First-principles data

Li₂MgSiSe₄ in No. 82; r2SCAN with spin-orbit coupling; uniaxial spin fraction at the CB edge (r2SCAN) 57 %; r2SCAN VBM valley splitting 0.000 meV
Al₂SbAsO₆ in No. 146; rev-vdW-DF2; mass per unit volume 4.28 g/cm^3; formation energy ΔEcp relative to the most competing phases 11 meV atom⁻¹
YNiSi in No. 62; GGA-PBEsol; net magnetization 0.00 μB/atom
RbCo2GeO6 in P312; HSE06 hybrid DFT; calculated smallest valence-to-conduction band separation at the same k-point 3.01 eV
Pb₂CdWO₆ in No. 146; r2SCAN meta-GGA; net magnetization 0.00 μB/atom
CuHgSeCl in No. 55; r2SCAN+rVV10; volume 23.2 Å³ per atom; vs measured: volume 23.54 Å³/atom (diffraction)
NaCaFe4P4 in Cmmm; r2SCAN+rVV10; net magnetization 0.00 μB/atom
Ag₄Ta₃SbO₁₂ in No. 148; r2SCAN meta-GGA; mass per unit volume 8.86 g/cm^3; formation energy ΔEcp relative to the most competing phases 15 meV atom⁻¹; cohesive energy Ec 5.55 eV atom⁻¹
Mn₂TiRuO₆ in No. 1; r2SCAN+U; mass per unit volume 5.39 g/cm^3; formation energy ΔEcp relative to the most competing phases 43 meV atom⁻¹
AlNbWO₇ in No. 146; r2SCAN meta-GGA; mass per unit volume 3.56 g/cm^3; formation energy ΔEcp relative to the most competing phases 53 meV atom⁻¹; cohesive energy Ec 6.51 eV atom⁻¹
NaLiCr2S4 in Imma; GGA-PBE; maximum on-site magnetic moment 2.80 Bohr magnetons; magnetization 0.52 T; energy of the lowest non-ferromagnetic order relative to the ferromagnetic state 7 meV per magnetic atom
Li₂AuSCl in No. 62; HSE06 hybrid DFT; calculated VBM–CBM gap 3.54 eV